DFT results

r²SCAN gives AgIn₅Te₈ in P-42m (remark: without LO-TO splitting) a highest-frequency Γ mode without LO–TO splitting of 188 1/cm. PET-OMat-S (machine-learned potential) gives C₂Si₃ in Cm a formation energy of 0.5 eV/atom. rev-vdW-DF2 gives AlGaSTe in P3m1 (under biaxial strain of -0.8% in the (0001) plane) a strain energy E_s of 1.053 meV/atom and a mean in-plane stress σ_∥ (positive = tensile) of -0.800 GPa. HSE predicts that Zn4SSe3 in P-4m2 has a theoretical smallest direct gap of 2.594 eV. GGA-PBEsol predicts that As₄CdMgSi₂ in I-4 (-1.2% uniaxial strain parallel to [110]) has a strain energy E_s of 0.802 meV/atom and an applied uniaxial stress (σ > 0 for tension) of -0.917 GPa. GGA-PBEsol predicts that AgAu₄Sn₃ in Pmm2 has a N(E) within ~0.2 eV of E_F of 0.388 states/eV per atom. rev-vdW-DF2 predicts that C₄HfNbV₂ in Pmm2 (same cell size and shape as HfNbTi₂C₄) has a N(E) within ~0.2 eV of E_F of 0.463 states/eV per atom. HSEsol gives HfLu₂MgO₆ in R-3 a C13 of 38.51 GPa, a C33 of 136.3 GPa, a C44 of 48.16 GPa, a Voigt-Reuss-Hill Poisson ratio ν_VRH of 0.241, a polycrystalline P-wave velocity of 5.036 km/s and an isotropic aggregate V_S of 2.943 km/s. HSE predicts that HfNiPtZn in F-43m (remark: without LO-TO splitting) has a highest-frequency Γ mode without LO–TO splitting of 165 1/cm. PET-OMat-S (machine-learned potential) predicts that LaNi₂P₂ in I4/mmm has a max. Γ phonon freq. (computed cell) of 348.7 1/cm. r²SCAN predicts that CN₃NbTi₃ in R3m has a volume of 10 Å3/atom. PBEsol on HSE06 bands+SOC gives chalcopyrite AgGaSe₂ in I-42d an isotropically averaged electron mobility μ_e at 300 K of 985.1 cm2/V·s, a μ_e,ab (300 K) of 962.7 cm2/V·s, an electron mobility along the c axis at 300 K of 1030 cm2/V·s, a hole mobility μ_h at 300 K (averaged over directions) of 94.25 cm2/V·s, a hole drift mobility μ_p (⊥ c, T = 300 K) of 76.04 cm2/V·s and a μ_h (∥ c, 300 K) of 130.7 cm2/V·s. GGA-PBEsol predicts that Al₃Co₂Si in Pn-3m has a polycrystalline P-wave velocity of 6.913 km/s, an isotropic aggregate V_S of 3.510 km/s and a Debye temperature Θ_D from the average sound velocity of 485.3 K. HSEsol predicts that Y2Cu2Te in P-6m2 has a theoretical energy gap of 0.0 eV. PET-OMat-S (machine-learned potential) gives Ba2AgAuAs2 in P-6m2 a Voigt–Reuss–Hill shear modulus of 28.17 GPa, an aggregate Young's modulus Y (VRH) of 70.83 GPa, a C11 of 105.3 GPa, a C12 of 36.69 GPa, a C13 of 25.96 GPa and a C33 of 65.14 GPa. MACE-MPA-0 (machine-learned potential) predicts that AgBaInPd in R3m has a C44 of 11.39 GPa, a Voigt-Reuss-Hill Poisson ratio ν_VRH of 0.295, a polycrystalline P-wave velocity of 2.898 km/s, an isotropic aggregate V_S of 1.563 km/s and a Debye temperature Θ_D from the average sound velocity of 170.5 K. r²SCAN gives Cl₄CuGa in I-4 an effective mass of electrons of 0.52 m_e. Measurements on HfN (Fm-3m) find a band gap of 0 eV (a metal, no gap). r²SCAN predicts that HfN in P6₃/mmc has a theoretical energy gap of 0.0 eV. HSE predicts that BaCd₂Sb in P4mm (same cell size and shape as BaIn₂Sb) has a N(E) within ~0.2 eV of E_F of 0.430 states/eV per atom and a mean Fermi velocity ⟨v_F⟩ of 5.174 10⁵ m/s. HISS predicts that In₃N₂P in P3m1 (+2% uniaxial strain parallel to [11-20]) has a strain energy E_s of 3.080 meV/atom and an applied uniaxial stress (σ > 0 for tension) of 2.686 GPa. evGW0@r2SCAN predicts that In₂MgSe₄ in I422 has a theoretical energy gap of 0.8 eV. MS1 predicts that CHfMo₃N₃ in P4mm (same cell size and shape as Ti₃HfCN₃) has a N(E) within ~0.2 eV of E_F of 0.529 states/eV per atom. RS-DDH predicts that CdK₂S₄Sn in C2 (+1.6% uniaxial strain parallel to [010]) has a theoretical smallest direct gap of 3.593 eV. SevenNet-l3i5 (machine-learned potential) gives L12 CrNi₃ (+2% uniaxial strain parallel to [001]) (remark: without LO-TO splitting) a highest-frequency Γ mode without LO–TO splitting of 283 1/cm. r2SCAN+rVV10 gives Mg₂N₂Zn in C2/m an effective mass of electrons of 0.21 m_e. SevenNet-l3i5 (machine-learned potential) predicts that Ni₂YZn₃ in P6/mmm (remark: without LO-TO splitting) has a highest-frequency Γ mode without LO–TO splitting of 282 1/cm. GGA-PBEsol predicts that Ca₂YZn in P4mm (remark: without LO-TO splitting) has a highest-frequency Γ mode without LO–TO splitting of 159 1/cm. r2SCAN+D3(BJ) predicts that Ga₈Se₇Te in P3m1 (+0.75% uniaxial strain parallel to [11-20]) has a theoretical smallest direct gap of 1.018 eV. PET-OMat-S (machine-learned potential) predicts that AgLiNaSb in P6₃mc ((0001) in-plane biaxial strain of +1%, no out-of-plane cell relaxation) (remark: without LO-TO splitting) has a highest-frequency Γ mode without LO–TO splitting of 299 1/cm. HSE predicts that GeSi in P-3m1 (under biaxial strain of -0.75% in the (0001) plane) has a volume of 21 Å3/atom. BEEF-vdW predicts that Mn₂V in I4/mmm has a Debye temperature Θ_D from the average sound velocity of 572.6 K. r2SCAN+rVV10 gives Al₃CoTi₂ in P4/mmm a N(E) within ~0.4 eV of E_F of 0.688 states/eV per atom.